Computed values

Ni6Au2SnPb11 (Pm) | DFT-r2SCAN | lattice parameter a 7.744 Å | cell parameter along the b axis 4.444 Å | unit cell dimension c 13.22 Å | density ρ 11.69 g/cc | mean nearest-neighbour distance 2.735 Å | angle between the a and c axes of the conventional cell 101.1 degrees
Ni5In (Cmmm), NM calculation | DFT-PBEsol | lattice parameter a 3.630 Å | cell parameter along the b axis 10.69 Å | unit cell dimension c 3.628 Å | density ρ 9.629 g/cc | mean nearest-neighbour distance 2.467 Å
Co (Cmcm), no spin | DFT-r2SCAN | lattice parameter a 2.404 Å | cell parameter along the b axis 8.915 Å | unit cell dimension c 7.490 Å | density ρ 9.755 g/cc | mean nearest-neighbour distance 2.327 Å [experimental value: Co (α, hexagonal, P63/mmc): density 8.9 g/cm³]
Zr4V5 (I4/mmm), spins ferromagnetic | DFT-PBEsol | lattice parameter a 9.866 Å | unit cell dimension c 3.121 Å | density ρ 6.773 g/cc | mean nearest-neighbour distance 2.647 Å
Mo2V2STe7 (P3m1), uniaxially strained by -0.5% along [0001] | rev-vdW-DF2 | lattice parameter a 3.509 Å | unit cell dimension c 27.10 Å | density ρ 7.006 g/cc | mean nearest-neighbour distance 2.660 Å | min. Mo–1NN distance 2.723 Å | d_max from Mo to its first coordination shell 2.728 Å
Tl2CuCl2Br2 (I4/mmm), (110) biaxial strain, ε = +2% | DFT-r2SCAN | lattice parameter a 4.885 Å | unit cell dimension c 16.59 Å | density ρ 5.900 g/cc | mean nearest-neighbour distance 2.739 Å | min. Cu–1NN distance 2.443 Å | d_max from Cu to its first coordination shell 2.582 Å
CoSnF6 (I4/m), moments aligned ferromagnetically | DFT-PBEsol | lattice parameter a 5.485 Å | unit cell dimension c 7.952 Å | density ρ 4.049 g/cc | mean nearest-neighbour distance 1.984 Å
wurtzite-stannite MgCu2SiS4, (001) biaxial strain, ε = -1% | DFT-HSE06 | lattice parameter a 7.486 Å | cell parameter along the b axis 6.400 Å | unit cell dimension c 6.240 Å | density ρ 3.419 g/cc | mean nearest-neighbour distance 2.210 Å | min. Mg–1NN distance 2.423 Å [experimental value: MgCu2SiS4 (Pmn21): a = 7.563, b = 6.448, c = 6.179 Å (293 K, diffraction, on the paper's own axes); unstrained MgCu2SiS4 (orthorhombic, Pmn21): density 3.392 g/cm³ (from X-ray cell)]
Nb4ZnC2As (P-6m2) | DFT-r2SCAN | lattice parameter a 3.251 Å | unit cell dimension c 12.63 Å | density ρ 7.697 g/cc | mean nearest-neighbour distance 2.334 Å
tetragonal scheelite lutetium niobate | DFT-HSE06 | lattice parameter a 5.145 Å | unit cell dimension c 10.87 Å | density ρ 7.662 g/cc | mean nearest-neighbour distance 1.936 Å | min. Nb–1NN distance 1.863 Å | d_max from Nb to its first coordination shell 1.863 Å
SnGe3 (R3m), at 1 GPa | DFT-r2SCAN | lattice parameter a 4.157 Å | unit cell dimension c 40.76 Å | density ρ 5.497 g/cc | mean nearest-neighbour distance 2.508 Å | min. Sn–1NN distance 2.582 Å | d_max from Sn to its first coordination shell 2.640 Å
YNi2B2 (Fddd) | DFT-r2SCAN | lattice parameter a 5.808 Å | cell parameter along the b axis 9.067 Å | unit cell dimension c 9.292 Å | density ρ 6.187 g/cc | mean nearest-neighbour distance 2.109 Å